NiAu2Zn [P4mm] | r2SCAN-L | N(E) within ~0.2 eV of E_F: 0.421 states/eV per atom | ⟨v_F⟩: 6.966 10⁵ m/s
hexagonal CaAuSb [P6_3mc], uniaxial strain ∥ [1-100]: -2.4% | DFT-PBEsol | N(E) within ~0.2 eV of E_F: 0.062 states/eV per atom | total energy per atom referenced to zero strain: 4.005 meV atom⁻¹ | stress along the uniaxial loading direction (positive for tension): -2.269 GPa
tetragonal Sr2TiRuO6 [I4/m], P = 20 GPa | DFT-PBEsol | N(E) within ~0.2 eV of E_F: 0.348 states/eV per atom | spin polarization near the Fermi level: -18.07 % | largest on-site spin moment: 0.959 Bohr magnetons
hexagonal Hf4ZnAlO2 [P-6m2] | LDA (VWN) | N(E) within ~0.2 eV of E_F: 0.750 states/eV per atom
rhombohedral perovskite LaCuO3, +2.4% uniaxial deformation along [0001], cell otherwise fixed | DFT-HSE06 | N(E) within ~0.2 eV of E_F: 0.204 states/eV per atom
LuPd2Ag [P4/mmm] | AM05 | N(E) within ~0.2 eV of E_F: 0.441 states/eV per atom | ⟨v_F⟩: 2.804 10⁵ m/s
MnGe [P213], at 5 GPa | DFT-r2SCAN | N(E) within ~0.2 eV of E_F: 0.438 states/eV per atom | spin polarization near the Fermi level: -10.03 % | largest on-site spin moment: 2.609 Bohr magnetons; vs measured: MnGe (B20, P213) at ambient pressure: ordered moment = 1.81 μB (for Mn, neutron powder diffraction)
trigonal CuIn2SnBi [P3m1] | DFT-PBEsol | N(E) within ~0.2 eV of E_F: 0.520 states/eV per atom
tetragonal Au2In2BiSb [P-4m2], biaxially strained by +2% in the (001) plane | DFT-r2SCAN | N(E) within ~0.2 eV of E_F: 0.344 states/eV per atom | total energy per atom referenced to zero strain: 5.887 meV atom⁻¹ | average in-plane normal stress (+ tensile, − compressive): 1.839 GPa
tetragonal LaTa2Ge2 [I4/mmm] | DFT-r2SCAN | N(E) within ~0.2 eV of E_F: 0.299 states/eV per atom | free-carrier plasma energy averaged over all directions: 3.715 eV | ab-plane unscreened plasma frequency: 4.309 eV | c-axis Drude plasma frequency: 2.069 eV | directionally averaged resistivity–mean free path product: 22.17 10⁻¹⁶ Ω m² | in-plane ρ_0 × λ (⊥ c): 16.89 10⁻¹⁶ Ω m²
monoclinic InHgBi2P2 [Pm] | DFT-PBEsol | N(E) within ~0.2 eV of E_F: 0.389 states/eV per atom | Voigt–Reuss–Hill shear modulus: 15.44 GPa | isotropic Young's modulus in the Voigt–Reuss–Hill (VRH) scheme: 42.10 GPa | Poisson's ratio (Hill): 0.363 | v_L (polycrystal): 2.837 km s⁻¹ | polycrystalline transverse sound velocity: 1.315 km s⁻¹
AlMo5 [Cmmm] | optPBE-vdW | N(E) within ~0.2 eV of E_F: 0.673 states/eV per atom
LaGa2Si2 [P-3m1] | DFT-PBEsol | N(E) within ~0.2 eV of E_F: 0.425 states/eV per atom | free-carrier plasma energy averaged over all directions: 4.184 eV | ab-plane unscreened plasma frequency: 4.723 eV | c-axis Drude plasma frequency: 2.813 eV | directionally averaged resistivity–mean free path product: 17.93 10⁻¹⁶ Ω m² | in-plane ρ_0 × λ (⊥ c): 14.80 10⁻¹⁶ Ω m²
trigonal Co5Pd [P-3m1], P = 5 GPa | DFT (LDA) | N(E) within ~0.2 eV of E_F: 1.138 states/eV per atom | spin polarization near the Fermi level: -69.40 % | largest on-site spin moment: 1.680 Bohr magnetons
orthorhombic W2CuGa [Pmmm] | DFT (LDA) | N(E) within ~0.2 eV of E_F: 0.520 states/eV per atom
Ta2TiWC2 [P3m1] | rSCAN | N(E) within ~0.2 eV of E_F: 0.210 states/eV per atom